First-principles data

Task: estimate the r²SCAN result for hexagonal NaBeSb (P6_3/mmc, hexagonal).
Answer: computed band gap 1.21 eV

Task: estimate the HSE06 result for LiTlHgO3 (C2/m).
Answer: computed band gap 0.85 eV

Q: What does HSE06 give for cubic Ra2LuSbO6 (Fm-3m, cubic)?
A: The computed band gap is 5.12 eV.

Task: estimate the HSE06 with spin-orbit coupling result for stannite-type Cu2HgGeS4.
Answer: computed band gap 1.12 eV
In the lab, Cu2HgGeS4 (high-temperature orthorhombic, Pmn21) shows a band gap of 1.6 eV.

Task: estimate the r²SCAN result for tetragonal Pd5TlP (P4/mmm, tetragonal).
Answer: computed band gap 0.00 eV

Task: estimate the HSE06 result for orthorhombic ScNbO4 (Pnc2, orthorhombic).
Answer: computed band gap 4.92 eV
Measurements on ScNbO4 (monoclinic wolframite-type, P2/c) find a band gap of 4.8 eV (powder, UV-vis diffuse reflectance).

Task: estimate the HSE06 result for orthorhombic SnNBr (Pmmn, orthorhombic).
Answer: computed band gap 2.27 eV

Q: What does HSE06 give for vacancy-ordered double perovskite K2PtBr6?
A: The computed band gap is 1.93 eV.

Q: What does HSE06 give for SrB2S4 (Cc)?
A: The computed band gap is 3.51 eV.

Task: estimate the r²SCAN result for trigonal Zr2Os (P-3m1, trigonal).
Answer: computed band gap 0.00 eV

Q: What does G0W0 with spin-orbit coupling give for rhombohedral KNbCl6 (R-3, rhombohedral)?
A: The computed band gap is 4.41 eV.

Q: What does HSE06 give for iridarsenite (IrAs2)?
A: The computed band gap is 1.31 eV.
When IrAs2 (P21/c) is measured, the optical gap is 1.0 eV (300 K, direct, approximate).